DFT results

DFT-PBEsol predicts that AlO (#44) has a static ε_r of 7.
r²SCAN+D3(BJ)-ATM predicts that BaZrO3 (#140) (shear strain of +4.5% between the [110] and [001] directions) has a static ε_r of 49. Measurements on unstrained BaZrO3 (Pm-3m) find a static permittivity of 43 (ceramic, at 1 MHz).
DFT (r2SCAN) gives Mg2Cd3S5 (Imm2) a static ε_r of 8.
r²SCAN+D3(BJ)-ATM predicts that BeO2 (#205) (+2% biaxial strain parallel to (001), zero out-of-plane strain) has a static ε_r of 20.
DFT-PBEsol predicts that CaFe2O4-type SrIn2O4 has a static ε_r of 15. In experiments on it, the static permittivity is 11.2 (polycrystal, infrared reflectivity).
r²SCAN+D4 gives MgCd2BeTe4 (#6) a static ε_r of 9.
DFT-PBEsol predicts that Ca2CdO3 (#164) has a static ε_r of 16.
DFT-PBEsol gives β-Ge3N4 (P63/m) (at 10 GPa) a static ε_r of 10. When Ge3N4 (amorphous) is measured, the static permittivity is 8 (CVD film).
DFT (r2SCAN) predicts that Cs2LiAuF6 (#139) (shear strain of +6.75% between the [110] and [001] directions) has a static ε_r of 12.
DFT-PBEsol predicts that NaIrS2 (#160) (remark: doubtful) has a static ε_r of 13.
DFT-PBEsol gives RbPtO6I (#149) (-0.8% (11-20) biaxial strain) a static ε_r of 7.
DFT (r2SCAN) gives huanzalaite (MgWO4) a static ε_r of 13. Experiment gives it a static permittivity of 18 (298 K, eps11 component, 5-500 kHz).
DFT (r2SCAN) gives BaSrLaTaO6 (R3) a static ε_r of 33.
DFT-PBEsol gives InAl3As4 (#25) (at the lattice parameters of InAl3P4) (remark: doubtful) a static ε_r of 12.
DFT-PBEsol gives FrScO2 (#194) a static ε_r of 33.
r²SCAN+D3(BJ)-ATM predicts that CsRbO2 (#20) has a static ε_r of 7.